Simulation summary

* TiBrI2 (Ama2, no. 40): DFT-LDA (remark: doubtful: the k-mesh, or the interpolation on it, may be too coarse) net magnetic moment 0.1 μB per atom
* ZnCuIrFe (F-43m, no. 216): PBEsol+SOC net magnetic moment 0.8 μB per atom
* GaAu2Mn (Fm-3m, no. 225): AM05 net magnetic moment 1.0 μB per atom
* Pd3Cr (I4/mmm, no. 139), -0.8% equibiaxial strain in (001): PBEsol+SOC net magnetic moment 0.7 μB per atom
* NiCo3Fe3 (I4mm, no. 107): DFT (r2SCAN) net magnetic moment 2.1 μB per atom
* Ni3Fe (I4/mmm, no. 139): DFT (PBEsol) (remark: not the ground state; doubtful) net magnetic moment 0.0 μB per atom [experiment: Fe0.25Ni0.75 (Pm-3m): saturation moment per atom 1.22 μB (single crystal, 300 K, atomically ordered, volume magnetization)]
* IrCo5 (P-62m), +3.6% shear strain between [1-100] and [0001]: DFT (PBEsol) net magnetic moment 1.3 μB per atom
* MoBr4 (C2/m, no. 12): HISS net magnetic moment 0.2 μB per atom
* ScVB2O6 (R-3): Hartree-Fock net magnetic moment 0.2 μB per atom
* cubic perovskite SrFeO3 (Pm-3m), +2% biaxial strain in the (111) plane, other dimensions held: optPBE-vdW net magnetic moment 0.7 μB per atom [experiment: unstrained SrFeO3 (Pm-3m): saturation moment per atom 0.7 μB (in a saturating field, 4 K, pulsed-field magnetization along [111])]
* Ni3Ir2Co5 (P3m1): DFT (r2SCAN) net magnetic moment 1.3 μB per atom
* FeHfF6 (R-3): DFT (r2SCAN) net magnetic moment 0.5 μB per atom
* Gd10CoSnSb4 (I422): PBE+U net magnetic moment 4.9 μB per atom
* Mn2O3 (R-3, no. 148): DFT (r2SCAN) net magnetic moment 1.6 μB per atom
* Ni5Fe3 (P4/mmm, no. 123), at 3 GPa: DFT (r2SCAN) net magnetic moment 1.5 μB per atom
* Ir3NiMn4 (I4/mmm, no. 139): DFT (PBEsol) net magnetic moment 2.0 μB per atom